[r2SCAN+D3(BJ)] Sc2AsPSe8 (space group P1) (remark: doubtful): electron effective mass = 0.76 mₑ
[vdW-DF3-opt1] famatinite Cu3S4Sb: average DOS within approximately ±0.2 eV of the Fermi level = 0.301 states/eV per atom
[LDA] ordered Ga0.75Al0.25As0.5Sb0.5 (space group Pmm2, No. 25), +1.6% biaxial strain in the (100) plane: average volume per atom = 25.5 A^3/atom
[SG4] Cs2Se3Ti (space group Cmcm, No. 63), -2% biaxial strain in the (010) plane: strain energy = 3.934 meV per atom, average in-plane normal stress (+ tensile, − compressive) = -0.896 GPa
[PBEsol] AlN (space group P63/mmc) (remark: without LO-TO splitting): highest Γ-point phonon frequency = 786 cm⁻¹; vs experimental value: AlN (F-43m): highest zone-centre phonon 646 cm⁻¹ (film, infrared spectroscopic ellipsometry)
[r2SCAN] InIrRhTi (space group I-4m2, No. 119): (ρλ)_c = 5.896 10⁻¹⁶ Ω m²
[MEAM (force field)] A15 PtTi3, at 3 GPa: lowest zone-centre optic mode frequency (negative when imaginary) = 108.5 cm⁻¹
[r2SCAN+SOC] KLi3AgNBr2 (space group R3m) (remark: doubtful: it includes the strain energy of another functional's geometry): mixing enthalpy with respect to R-3m KLi4NBr2 and R-3m KAg4NBr2 = -37.9 meV per atom
[PBEsol] Ca2AgCuAs2 (space group P-6m2), on the lattice of Sr2AgCuAs2: average DOS within approximately ±0.2 eV of the Fermi level = 0.154 states/eV per atom
[PBEsol] Ag4Ru (space group R-3m, No. 166): polycrystalline shear wave velocity = 2.121 km s⁻¹, Debye temperature derived from elastic moduli = 282.6 K
[rev-vdW-DF2] BeSe (beryllium selenide) (space group P-3m1, No. 164) (remark: without LO-TO splitting): highest Γ-point phonon frequency = 501 cm⁻¹; vs experimental value: BeSe (F-43m): highest zone-centre phonon 501 cm⁻¹ (film, Raman scattering)
[LDA] YGaO3 (space group R32): formation energy = -2.95 eV per atom